First-principles data

Task: estimate the r²SCAN result for In₂Ga₂AlAs₅ (indium gallium aluminum arsenide) [Imm2, no. 44].
Answer: volume 24.9 Å³/atom

Task: estimate the PET-OMAD-S (machine-learned potential) result for intermetallic MgNb₂Ni₃ [P4/mmm, no. 123].
Answer: volume 13.7 Å³/atom

Task: estimate the PET-OMat-S (machine-learned potential) result for BeHgZn₂Te₄ (beryllium mercury zinc telluride) [I4̄, no. 82].
Answer: volume 29.3 Å³/atom

Q: What does AM05 give for W2GaC [P63/mmc]?
A: The volume is 13.0 Å³/atom.

Q: What does PET-OMAD-S (machine-learned potential) give for GaAl₂P₃ (gallium aluminum phosphide) [Imm2, no. 44] (pressurized to 2 GPa)?
A: The volume is 19.9 Å³/atom.

Q: What does HSE06 give for intermetallic Mg₂CuAgAl₂ [C2/m, no. 12]?
A: The volume is 17.1 Å³/atom.

Q: What does r2SCAN+SOC give for intermetallic NbTaMo₄ [Cmmm, no. 65]?
A: The volume is 16.3 Å³/atom.

Q: What does rVV10 give for intermetallic MgZrPd₂ [Fm3̄m, no. 225]?
A: The volume is 17.9 Å³/atom.

Q: What does r²SCAN give for CdBaOS [P6₃mc, no. 186]?
A: The volume is 23.9 Å³/atom.

Q: What does SCAN+rVV10 give for In₂Bi₂S₅ (indium bismuth sulfide) [P3̄m1, no. 164]?
A: The volume is 24.3 Å³/atom.

Task: estimate the r2SCAN+SOC result for intermetallic WRu₃Al₂ [P4/mmm, no. 123] ((100) biaxial strain, ε = +2%).
Answer: volume 14.1 Å³/atom

Q: What does PBEsol give for intermetallic IrCu₂Zn [I4/mmm, no. 139]?
A: The volume is 12.6 Å³/atom.

Q: What does HISS give for intermetallic Ag₂InAuSn₂ [P4̄m2, no. 115]?
A: The volume is 23.4 Å³/atom.

Q: What does PBEsol give for Al₄ScSb₃P₂ [P1, no. 1]?
A: The volume is 26.1 Å³/atom.

Task: estimate the r²SCAN result for AlSrSiO₄F [C2/c, no. 15].
Answer: volume 11.4 Å³/atom

Task: estimate the LDA result for InAlBi2 [Pmmn].
Answer: volume 26.7 Å³/atom

Q: What does optB86b-vdW give for ZnHf₄C₂P [P6̄m2, no. 187]?
A: The volume is 15.6 Å³/atom.

Task: estimate the AM05 result for Hg₃CdSTe₃ [Amm2, no. 38] ((001) biaxial strain, ε = +1.6%).
Answer: volume 33.5 Å³/atom

Q: What does rMS-RPBEl give for Y₂HfP₃ (yttrium hafnium phosphide) [I4/mmm, no. 139]?
A: The volume is 21.0 Å³/atom.

Q: What does optB86b-vdW give for SiSSe [Ima2, no. 46] (pressurized to 8 GPa)?
A: The volume is 20.1 Å³/atom.

Task: estimate the PBEsol result for Pt₄SiGe₃ [Cm, no. 8].
Answer: volume 16.8 Å³/atom

Q: What does MS-B86bl give for Hf3TiRh2 [P4mm]?
A: The volume is 17.6 Å³/atom.

Q: What does HSE06 give for chalcopyrite ZnGeAs2 [I-42d] (+1.2% biaxial strain in the (110) plane)?
A: The volume is 23.2 Å³/atom.
Measurements on unstrained ZnGeAs2 (I-42d) find a volume of 22.40 Å³/atom (diffraction).

Task: estimate the SevenNet-l3i5 (machine-learned potential) result for intermetallic Hf₂MoPt [Fm3̄m, no. 225].
Answer: volume 18.1 Å³/atom